Computed values

Formula & Symmetry & System & Functional & Remark & Calculated bandgap [eV] & experimental value \\
\hline
Au$_{4}$Al$_{5}$Sn$_{3}$ & #111 & in the unit cell of Au$_{4}$Al$_{5}$Ga$_{3}$ & r2SCAN+SOC & - & 0.00 & - \\
PbSnBi$_{2}$ & #160 & 2 GPa & DFT (PBE) & - & 0.00 & - \\
Ru$_{2}$IrCuAl$_{2}$ & #123 & - & DFT (PBE) & - & 0.00 & - \\
ordered Ge$_{0.3}$Si$_{0.7}$ & #8 & [100] axis strained uniaxially by +1.2% & HSE06@PBE & - & 0.99 & Ge0.3Si0.7 (alloy, amorphous): optical gap = 1.5 eV (film, hydrogenated (a-Si1-xGex:H)) \\
SnSiC2 & R3m & +1.6% biaxial strain in the (0001) plane & PBE0@PBE & - & 2.45 & - \\
MgZnO2 & P3m1 & +3% biaxial strain in the (0001) plane & PBE0@PBE & - & 4.24 & Mg0.5Zn0.5O (alloy): band gap = 4.5 eV (film, metastable solid solution) \\
NbV2Si6 & C222 & at 6 GPa & TPSS & - & 0.00 & - \\
NbMo$_{2}$S$_{3}$Se$_{3}$ & #156 & - & PBE+rVV10L & - & 0.00 & - \\
ZrSn$_{2}$S$_{6}$ & - & atomically thin sheet & DFT (PBEsol) & - & 0.90 & - \\
FeIrNi$_{2}$ & #164 & in the unit cell of FeCoNi$_{2}$ & DFT (PBE) & - & 0.00 & - \\
MgLa$_{2}$TiO$_{6}$ & #148 & - & revPBE & - & 3.21 & - \\
Cs$_{2}$MnNiI$_{6}$ & #164 & - & DFT (PBEsol) & - & 0.55 & - \\
GaSbSeTe$_{2}$ & #44 & +1.5% [001] uniaxial strain, lateral dimensions fixed & PBE+D3 & - & 0.00 & - \\
L12 AuCu3 & Pm-3m & +1.6% biaxial strain in the (001) plane & DFT (PBEsol) & - & 0.00 & unstrained AuCu3 (Pm-3m): band gap = 0 eV (a metal, no gap) \\
ordered Ge$_{0.25}$Si$_{0.75}$O$_{2}$ & #42 & 6 GPa & r2SCAN+D3(BJ) & - & 5.72 & - \\
Cs$_{2}$BaZrS$_{4}$ & #164 & 2 GPa & TPSS & - & 0.00 & - \\
ordered GeS$_{0.5}$Se$_{0.5}$ & #31 & - & LAK & - & 1.10 & GeS0.5Se0.5 (alloy, Pnma): band gap = 1.28 eV (optical absorption) \\
CoAuCu & #156 & 5 GPa & DFT (PBEsol) & - & 0.00 & - \\
iron vanadate & #71 & - & vdW-DF-C09 & - & 0.00 & FeVO4 (P-1): optical gap = 2.1 eV \\
WReS$_{2}$Se$_{2}$ & #187 & - & MS2 & - & 0.00 & - \\
perovskite-type RbNbO3 & Amm2 & - & revPBE & - & 2.25 & - \\
B$_{2}$NP & #35 & 4 GPa & PBE+D3 & doubtful: the gap is so narrow that the bands may be crossed or inverted & 0.05 & - \\
Ti2STe2Se & - & sheet & DFT (LDA) & - & 0.00 & - \\
Th$_{2}$Al & #140 & - & DFT (r2SCAN) & - & 0.00 & band gap = 0 eV (C16 (Al2Cu type), a metal, no gap) \\